CaCoNiSi2 (No. 82) / PBEsol+SOC / magnetic moment per atom 0.03 Bohr magnetons per atom
BaOsF6 (No. 166) / r2SCAN+D3(BJ)-ATM (remark: doubtful) / average electron effective mass 7.06 m_0
TaGe2 (C2/m) / GGA-PBEsol / atomic volume 17.3 Å3/atom [experiment: TaGe2 (P6222): volume = 15.79 Å³/atom (diffraction)]
chalcopyrite silver aluminum sulfide / HSE / atomic volume 21.4 Å3/atom [experiment: volume = 20.80 Å³/atom (diffraction)]
Pt2SiGe2 (No. 160) / r²SCAN / calculated bandgap energy 0.00 eV
Mn3Ta5 (No. 123) / r²SCAN / reflectivity R(λ = 589 nm) 59.73 % / index of refraction n for 589 nm light 4.974 / index of refraction n for 193 nm light 1.710 / imaginary refractive index (193 nm) 2.889
Pt10PbGe (Pmmm) / r2SCAN+rVV10 / atomic volume 15.7 Å3/atom
CsKInBi (No. 160) / MACE-MPA-0+D3(BJ) (machine-learned potential) / atomic volume 43.8 Å3/atom
Bi2RuTiO6 (R-3m), at 6 GPa / r²SCAN / volume change -4.423 %
hexagonal zinc sulfide / Stillinger-Weber (force field) / minimum optical phonon frequency ω_min at the Γ point (imaginary modes negative) 84.96 cm^-1
Zr3AlN (No. 63), under uniaxial strain of +3% in the [010] direction / r2SCAN+rVV10 / D(E) averaged from about 0.2 eV below to about 0.2 eV above EF 0.551 states/eV per atom / elastic strain energy 8.055 meV/atom / uniaxial normal stress (compression negative) 4.769 GPa
CaPd6Bi (No. 65), atomic ordering with P4/mmm symmetry / r²SCAN / cell length a 5.811 Å / unit-cell edge length b 5.811 Å / cell parameter along the c axis 8.113 Å / density 10.76 g cm⁻³ / mean NN distance 2.870 Å
CoSeS (No. 31), NM calculation / optPBE-vdW (remark: doubtful: it includes the strain energy of another functional's geometry) / ΔE vs. the FM-initialized calculation 0.88 meV per Co atom
Li2Ba2BiSb (Imma), +2% biaxial strain in the (001) plane, other dimensions held / GW (G0W0 from r2SCAN) / calculated bandgap energy 0.93 eV
Ca4MgCdP2As2 (Cm), +0.5% biaxial strain in the (001) plane / r²SCAN / atomic volume 24.8 Å3/atom
LaAlSe3 (No. 221) / HLE17 / calculated bandgap energy 0.00 eV